DFT results

## BiInSnBr6 (P-31c)
r2SCAN+rVV10 results
basal-plane hole effective mass: 0.56 m_0
mh* (∥ c): 0.41 m_0

## CuAm3GeS7 (P63)
DFT-r2SCAN results
occupation n_3d per Cu atom: 9.6
occupied Cu 3d band centre relative to EF: -2.49 eV
occupation n_6d per Am atom: 1.9
occupation n_5f per Am atom: 6.4
occupied Am 5f band centre relative to EF: -0.78 eV
occupation n_4s per Ge atom: 1.2

## Pb2(HF2)F3 (Cmcm)
r2SCAN+rVV10 results
electron effective mass m*: 0.83 m_0

## Zr4InC2P (P-6m2)
DFT-r2SCAN results
color coordinate L*: 73
redness (a*): 1
b*: 3
C* value in CIELAB color space: 3

## hexagonal rubidium magnesium fluoride (P63/mmc)
DFT-r2SCAN results
G: 39.7 GPa
modulus of elasticity in tension: 99.1 GPa
Poisson's ratio ν: 0.25
density ρ: 3.98 g cm⁻³
bulk modulus B: 65.1 GPa
universal anisotropy index A^U: 0.03

## ZnIn (P21/m)
DFT-r2SCAN results
Zn 3d projected DOS at the Fermi level (states/eV per Zn atom): 0.008
In 5s projected DOS at the Fermi level (states/eV per In atom): 0.095
In 5p projected DOS at the Fermi level (states/eV per In atom): 0.35

## Ag3Te2Se4 (C2/m)
r2SCAN+rVV10 results
imaginary part of the dielectric constant due to interband transitions at 0.5 eV: 30
imaginary part of the dielectric constant due to interband transitions at 0.75 eV: 29
imaginary part of the dielectric constant due to interband transitions at 1 eV: 17
imaginary part of the dielectric constant due to interband transitions at 1.25 eV: 14
imaginary part of the dielectric constant due to interband transitions at 1.5 eV: 12
imaginary part of the dielectric constant due to interband transitions at 2 eV: 12

## CsBeH3 (C2/m)
DFT-r2SCAN results
electron effective mass m*: 0.74 m_0

## calcium tellurate (P21/c)
DFT-r2SCAN results
energy above hull (E_hull): 30 meV atom⁻¹
E_coh: 4.55 eV per atom
density ρ: 4.98 g cm⁻³
heat of formation with spin-orbit effects included: -1.921 eV per atom

## HgGa2Te2S2 (C2)
r2SCAN+rVV10 results
Ga–S nearest-neighbor distance: 2.30 angstrom
Ga–Te nearest-neighbor distance: 2.60 angstrom
Hg–S nearest-neighbor distance: 2.66 angstrom

## ScZr2 (C2/c)
DFT-r2SCAN results
mean net atomic charge of Sc from Bader analysis: 1.12 e
mean net atomic charge of Zr from Bader analysis: -0.56 e

## C5H7Br2ClN2O (P21/c)
r2SCAN+rVV10 results
volume: 12.5 A^3/atom
experiment: volume = 13.19 Å³/atom (293 K, diffraction)